formula & space group & system & lab value & method & remark & result \\
\hline
CsRbAg2Br6 & I-4m2 & - & - & DFT-PBEsol & doubtful: the k-mesh, or the interpolation on it, may be too coarse & unit-cell parameter a 7.540 Å; c lattice constant 10.62 Å; mass density 5.026 g/cm^3; mean nearest-neighbour distance 2.860 Å \\
Sn$_{2}$Cd$_{2}$STe$_{3}$ & P4mm & - & - & DFT-PBEsol & - & formation energy from the elements -0.28 eV per atom \\
AlPd$_{2}$Ti & P6$_{3}$/mmc & - & - & PET-OMAD-S (machine-learned potential) & - & bulk modulus B$_{0}$ 156 GPa \\
Ag$_{4}$PdCa$_{5}$ & P4/mmm & uniaxially strained by +0.5% along [100] & - & DFT (LDA) & - & DOS within ~0.2 eV of E$_{F}$ 0.586 states/eV per atom; total energy per atom referenced to zero strain 0.129 meV atom⁻¹; uniaxial stress (tension positive) 0.216 GPa \\
AgTeO$_{3}$ & P2$_{1}$/m & - & - & DFT-PBEsol & - & atomic volume 13.6 Å³/atom \\
AlMn$_{3}$Mo$_{2}$ & Cmmm & - & - & DFT-PBEsol & - & formation energy from the elements -0.12 eV per atom \\
Mo$_{3}$Co$_{4}$ & I4/mmm & - & - & EAM (force field) & doubtful: it relaxed to a cell whose proportions differ from the given one's by over 8% & bulk modulus B$_{0}$ 167 GPa \\
HfCaN$_{2}$ & R$\bar{3}$m & R$\bar{3}$m configuration & - & DFT-PBEsol & - & atomic volume 12.7 Å³/atom \\
beta-PbO$_{2}$ & - & +1% isotropic strain within the (001) plane & unstrained PbO2 (P42/mnm): volume = 13.87 Å³/atom (diffraction) & CHGNet 0.3.0 (machine-learned potential) & - & atomic volume 15.0 Å³/atom \\
AlGa$_{2}$NAs$_{2}$ & P$\bar{3}$m1 & - & - & PBEsol+D3(BJ) & - & DOS within ~0.2 eV of E$_{F}$ 0.329 states/eV per atom \\
Co2PdAl4 & Imm2 & - & - & HSE03 & - & calculated band gap E$_{g}$ 0.00 eV \\
VPt2SSe5 & P3m1 & spins alternating (0001) planes & - & DFT-HSE06 & doubtful: the run may have ended in a false, metastable or unconverged electronic or spin state & largest atomic spin magnetic moment 1.717 μ_B \\
trigonal C$_{4}$Nb$_{2}$TiW & P3m1, trigonal & - & - & DFT-PBEsol & - & softest optical mode frequency at q = 0 (negative if unstable) 95.90 cm^-1 \\
Fe$_{2}$CaSi$_{2}$ & I4/mmm & - & - & DFT-PBEsol & - & net magnetization 0.27 μB per atom \\
C$_{10}$H$_{8}$Cl$_{2}$AgI$_{2}$N$_{2}$ & P$\bar{1}$ & - & - & r²SCAN+D3(BJ)-ATM & - & atomic volume 13.8 Å³/atom \\
C$_{4}$H$_{5}$N$_{3}$S & P$\bar{1}$ & - & a = 6.456, b = 6.558, c = 6.791 Å (single crystal, 113 K, single-crystal X-ray diffraction, on the paper's own axes) & r²SCAN+D3(BJ) & doubtful & c lattice constant 6.714 Å \\
Zn$_{2}$Cd$_{2}$MgO$_{5}$ & P1 & -3% isotropic strain within the (001) plane & - & DFT-r2SCAN & - & conduction-band effective mass 0.18 m_e \\
AgWSr$_{2}$O$_{6}$ & C2/m & uniaxially strained by +1.2% along [001] & - & TM & - & DOS within ~0.2 eV of E$_{F}$ 0.302 states/eV per atom \\
Ga$_{2}$Hg$_{2}$Sr & P4/nmm & -1% isotropic strain within the (110) plane & - & DFT-PBEsol & doubtful & DOS within ~0.2 eV of E$_{F}$ 0.340 states/eV per atom \\
beta-V$_{2}$Mn$_{2}$O$_{7}$ & C2/m & -2.4% isotropic strain within the (001) plane & unstrained V2Mn2O7 (alpha, triclinic, P-1): ordered moment = 5.19 μB (single crystal, for Mn, 4 K, single-crystal neutron diffraction refinement) & DFT-PBEsol & doubtful: it relaxed to a cell whose proportions differ from the given one's by over 8% & largest atomic spin magnetic moment 3.772 μ_B; total energy per atom referenced to zero strain 6.749 meV atom⁻¹; average in-plane stress (σ$_{xx}$ + σ$_{yy}$)/2 (tensile > 0) -3.893 GPa \\
InMo$_{3}$C$_{2}$ & P6$_{3}$/mmc & - & - & PET-OMat-S (machine-learned potential) & - & G$_{VRH}$ 83.37 GPa; Young's modulus (Voigt–Reuss–Hill average) 215.8 GPa; C11 273.2 GPa; C12 86.15 GPa; C13 140.6 GPa; C33 316.1 GPa \\
AlPd$_{8}$ & I4/mmm & under 6 GPa pressure & - & mBEEF & - & atomic volume 14.0 Å³/atom \\
Fe$_{5}$BGe$_{2}$ & I4/mcm & +3% isotropic strain within the (100) plane & - & PET-OMat-S (machine-learned potential) & - & atomic volume 11.8 Å³/atom \\
SnLa$_{4}$PTe$_{2}$ & P2/m & - & - & MACE-MPA-0 (machine-learned potential) & - & atomic volume 33.0 Å³/atom \\